Simulation summary

When V substituting for Hf in HfTeF2 (P4/mmm) (1 in 8) is calculated with DFT-PBEsol (remark: doubtful: the moment doesn't fit the electron count, so bands are partly filled on this k-mesh), the calculated gap between filled and empty levels is 0.000 eV.

When a (11-20)-oriented surface of O3-sodium cobalt oxide (5.9 Å film) is calculated with PW91, the ionization potential is 3.44 eV.

When Ni4TiSiO8 (No. 216) is calculated with DFT-PBEsol, the lattice constant a is 8.147 Å.

When a sheet of GaTaTe4 (P2/m) (2 layers) is calculated with PBE+D3(BJ), the density of states within about 0.2 eV of the Fermi level is 0.415 states/eV per atom.

We ran DFT-PBE on SnSiO4 (No. 3) and found that its volume is 15.9 Å³ per atom.

When TiWMoNi (F-43m) is calculated with DFT-PBE, the bulk modulus is 213 GPa.

We ran DFT-PBEsol on AlAs (aluminium arsenide) and found that its lattice constant a is 5.681 Å. In the lab, AlAs (F-43m) shows a = 5.661 Å (zincblende, 298 K).

When a (111)-oriented surface of vacancy-ordered double perovskite caesium hafnium chloride (6.0 Å film) is calculated with optB88-vdW, the electron affinity is 2.67 eV.

We ran DFT-PBE on InN (indium mononitride) (remark: doubtful: it includes the strain energy of another functional's geometry) and found that its formation energy is 0.00 eV per atom. Experimentally, InN (P63mc) has a formation enthalpy of -4.2 kcal/mol (298 K).

We ran WC on Fe (elemental iron) (No. 229) and found that its net magnetic moment is 2.01 μB per atom. Measurements on it find a saturation moment per atom of 2.22 μB (from saturation magnetisation).

When Sc2Al3InN6 (C2/m) is calculated with DFT (r2SCAN) (remark: doubtful: the cell and its end members may not have kept one structure), the energy of mixing from Sc5InN6 and Al5InN6 in the C2/m structure is 159.5 meV/atom.

We ran DFT-PBE on a (11-20)-oriented surface of GaAlN2 (gallium aluminum nitride) (No. 156) (9.5 Å film) and found that its surface energy is 1.90 J/m².

When SnGeSTe (R3m) is calculated with GLLB-SC, the mean electron effective mass is 0.15 electron masses.

When orthorhombic ferrous disulfide is calculated with hybrid DFT (HSE06), the calculated widest gap near the Fermi level is 2.216 eV and the calculated gap between filled and empty levels is 2.216 eV.

We ran DFT-PBE on α-quartz GeO2 (P3121) and found that its volume is 14.4 Å³ per atom. When it is measured, the volume is 13.53 Å³/atom (diffraction).

We ran r2SCAN+D3(BJ) on a Sb-on-Te substitution (site 2 of 3) in Ga2TeSe (No. 8) (1 in 9) (remark: doubtful) and found that its net spin moment of the cell is 0.500 μB and its largest spin moment on one atom is 0.106 μB.